r2SCAN+SOC gives a neutral missing copper atom (next to 1 Au, 1 Cu and 6 Sn) in Sn6Cu3Au2Co (P3m1) (36-atom cell) a D(E) averaged from about 0.4 eV below to about 0.4 eV above EF of 0.429 states/eV per atom.

rev-vdW-DF2 predicts that an isolated sheet of PtTe2 (P63mc) (4 layers) has a work function φ of 4.3 eV. When PtTe2 (1T, P-3m1) is measured, the work function is 4.65 eV (single crystal, (001) face, ultraviolet photoelectron spectroscopy).